Computed values

B2CoMnPt2 (Cm), +3.6% (001) biaxial strain by DFT (PBEsol) → theoretical E_g 0.00 eV
Cl4CuGa (Cmmm) by PBE+D3(BJ) → D_calc 3.655 g/cm3, average nearest-neighbor distance 2.396 angstrom, cell length a 7.919 angstrom, unit cell dimension b 8.854 angstrom, c 3.565 angstrom, first-shell ⟨d⟩ at the Cl site 2.404 angstrom
Y3AlN4 (P-43m) by mBJ → theoretical E_g 1.91 eV
hexagonal Ni2In (P63/mmc) by DFT (PBE) → mean atomic volume 14.2 Å^3/atom [experiment: volume 13.56 Å³/atom (diffraction)]
SiC (silicon carbide) (Cm) by DFT (r2SCAN) → density of electronic states g(E) within roughly 0.2 eV on either side of the Fermi level 0.154 states/eV per atom
Cs2MoTlF6 (Fm-3m) by DFT (PBE) (remark: doubtful) → hole conductivity effective mass (directional harmonic mean) 8.637 mₑ
CoRhRu2 (Pmm2), +3% (001) biaxial strain, out-of-plane dimension fixed by DFT (r2SCAN) → density of electronic states g(E) within roughly 0.4 eV on either side of the Fermi level 1.105 states/eV per atom, largest on-site spin moment 1.954 μ_B
Mo3S8W (Pmm2), at 3 GPa by PBE+D3(BJ) → mean atomic volume 16.5 Å^3/atom
fcc aluminum by EAM (force field) → mean atomic volume 16.4 Å^3/atom [experiment: volume 16.60 Å³/atom (diffraction)]
AsGa2P (P3m1) by GW (G₀W₀@PBEsol) → theoretical direct gap E_g,dir 1.521 eV [experiment: GaP0.5As0.5 (alloy, F-43m): smallest direct gap 2.04 eV (polycrystal, 1e+17 carriers per cm³, 300 K, electroreflectance)]
TaPt3 (Pm-3m) by DFT (PBEsol) → D_calc 20.63 g/cm3, average nearest-neighbor distance 2.794 angstrom, cell length a 3.951 angstrom, avg. NN distance at the Ta site (12 neighbors) 2.794 angstrom
Se4SnTi (Cmmm) by DFT-LDA → ΔH_f -0.56 eV per atom
HfZrMo2O8 (C222) by DFT (PBEsol) → density of electronic states g(E) within roughly 0.4 eV on either side of the Fermi level 0.365 states/eV per atom, spin polarization ratio near the Fermi energy 71.00 %
ZrTi3O8 (P-4m2), +2.4% biaxial strain in the (001) plane by DFT (PBE) → ε_⊥ (normal to the (001) plane) -2.925 %
Fe5Ni2Pt3 (P4/mmm), at 5 GPa by TPSS → density of electronic states g(E) within roughly 0.2 eV on either side of the Fermi level 0.626 states/eV per atom, spin polarization ratio near the Fermi energy -49.22 %, largest on-site spin moment 2.932 μ_B
Ag2Al9Cu (P4/mmm) by PET-OMat-S (machine-learned potential) → mean atomic volume 16.3 Å^3/atom